DFT results

O4SiSn (#65), -1.5% biaxial strain in the (100) plane by rigid-ion Morse (force field) -> E_strain 6.143 meV/atom, average in-plane normal stress (+ tensile, − compressive) -6.622 GPa
ClRb (#194) by PBE -> theoretical direct gap Eg,dir 4.517 eV [experimental value: ClRb (rocksalt, Fm-3m): band gap = 8.2 eV (80 K, direct, Γ15(3/2)-Γ1 interband threshold, optical absorption)]
MoO9SW (#10) by PBE -> volume 13.4 Å^3/atom
MgZnO2 (Pmc21), +2% uniaxial strain along [100] by PET-MAD-S 1.6 (machine-learned potential) -> E_strain 1.773 meV/atom, axial stress under uniaxial loading (tensile positive) 2.389 GPa
CdSe2Zn (#156) by HSE06@PBE -> theoretical E_gap 1.64 eV [experimental value: CdSe2Zn (alloy, F-43m): band gap = 2.1 eV (experimental value quoted from Adachi's 2009 compilation)]
Ge2O8SiSn (#6), -0.5% biaxial strain in the (001) plane by rigid-ion Morse (force field) -> E_strain 0.716 meV/atom, average in-plane normal stress (+ tensile, − compressive) -2.325 GPa
rosiaite-type NiO6Sb2 (#162) by PBEsol -> volume 11.3 Å^3/atom
N2TaV (#174), -1.5% uniaxial strain along [1-100] by PBE -> average lateral strain 0.401 %
anatase O2Ti, +1% uniaxial strain along [110] by PBEsol -> theoretical E_gap 2.04 eV [experimental value: unstrained O2Ti (anatase, I41/amd): band gap = 3.2 eV (bulk)]
12R-I2Pb by rVV10 (remark: without LO-TO splitting) -> highest Γ-point phonon frequency 122 1/cm [experimental value: I2Pb (layered hexagonal, P-3m1): highest zone-centre phonon = 94.1 cm⁻¹ (film, 300 K, Raman)]
NV (#225) by PBEsol -> density of states N(E) averaged over approximately EF ± 0.2 eV 0.795 states/eV per atom, Fermi-surface average of vF 4.557 10⁵ m/s
O6PbSrTiZr (#25) by rSCAN -> theoretical direct gap Eg,dir 3.297 eV
K2S (#225) by GW (G0W0 from PBE) -> theoretical direct gap Eg,dir 4.152 eV
MnB3C (P21/c) by PBE -> volume 7.2 Å^3/atom
Ce2GdO3 (#164) by WC (remark: doubtful) -> density of states N(E) averaged over approximately EF ± 0.2 eV 1.024 states/eV per atom, spin polarization ratio near the Fermi energy -8.81 %
spinel Cr2CuSe4, +1.6% uniaxial strain along [001], other dimensions held by PBE -> net spin moment 0.74 μ_B/atom [experimental value: unstrained Cr2CuSe4 (normal spinel, Fd-3m): saturation moment per atom = 0.706 μB]
WMo2VS8 (Imm2) by LDA -> volume 16.6 Å^3/atom
AuRb (#221) by HSE06@PBE -> theoretical direct gap Eg,dir 2.015 eV
Al2InN4Sc (#156), -1.5% biaxial strain in the (11-20) plane by PBE -> volume 12.7 Å^3/atom
WMoN2 (P-3m1), -3% uniaxial strain along [1-100] by PET-OMat-S (machine-learned potential) -> E_strain 14.25 meV/atom, axial stress under uniaxial loading (tensile positive) -15.29 GPa
Hf2Sb2Ta3Zr (#6) by PBE -> density of states N(E) averaged over approximately EF ± 0.2 eV 1.087 states/eV per atom
GeSi3O8 (C2), -0.75% biaxial strain in the (001) plane by PBE -> volume 15.1 Å^3/atom
Al4Co3Rh (#229) by PBE -> density of states N(E) averaged over approximately EF ± 0.2 eV 0.403 states/eV per atom, isotropic shear modulus μ (Hill approximation) 106.9 GPa, Hill Young's modulus EH 268.5 GPa, elastic modulus C11 288.4 GPa, elastic modulus C12 130.0 GPa, elastic modulus C44 130.7 GPa
Ge3SnTe4 (#8), -1% biaxial strain in the (001) plane by r2SCAN -> directional harmonic mean hole mass ⟨1/mh*⟩⁻¹ 0.164 m0
CNV2 (#123), -0.8% biaxial strain in the (110) plane by PBE -> density of states N(E) averaged over approximately EF ± 0.2 eV 0.659 states/eV per atom, Fermi-surface average of vF 4.523 10⁵ m/s, E_strain 2.563 meV/atom, average in-plane normal stress (+ tensile, − compressive) -6.030 GPa
CsKF2 (P4/mmm) by PBEsol (remark: without LO-TO splitting) -> highest Γ-point phonon frequency 206 1/cm
ZrTiPtSe6 (R3) by rev-vdW-DF2 -> formation energy from the elements -0.90 eV per atom
Ni2Sc (#227), -1% biaxial strain in the (001) plane by PBE -> volume 13.6 Å^3/atom [experimental value: unstrained Ni2Sc (Fd-3m): volume = 13.72 Å³/atom (diffraction)]
ZnGeO2 (Cmc21) by rev-vdW-DF2 -> conduction-band effective mass 0.35 m0
h-BN, +0.5% uniaxial strain along [1-100] by LDA -> theoretical direct gap Eg,dir 3.164 eV [experimental value: BN (hexagonal (h-BN), P63/mmc): smallest direct gap = 6.45 eV (film, doped, 300 K, photocurrent excitation spectroscopy)]
AlAsGaN (#25), on the lattice of GaAlNP by PBE -> density of states N(E) averaged over approximately EF ± 0.2 eV 0.142 states/eV per atom
CoFeSi4 (#227) by MACE-MPA-0 (machine-learned potential) -> volume 13.0 Å^3/atom